BaSbSe2F (space group P-1, no. 2); r2SCAN+rVV10; E_f -1.9 eV atom⁻¹
Cd2TeSe (space group P-4m2, no. 115), Ge incorporated on the Te sublattice (Ge_{Te}); r2SCAN+rVV10, against HSE06's band edges; position of the defect's donor level below E_CBM 1.14 eV; acceptor transition level relative to the valence band maximum 1.00 eV; depth of the deepest CTL from the closest band edge 0.36 eV; defect PL peak position 0.72 eV; defect capture barrier E_b (classical) 0.47 eV
CsSnSe3 (space group P-1); r2SCAN+rVV10; calculated band gap E_g 1.5 eV
CdP2 (space group Pna21); DFT-HSE06; calculated band gap E_g 2.1 eV [measured: CdP2 (P43212): band gap = 2.02 eV (single crystal, 293 K)]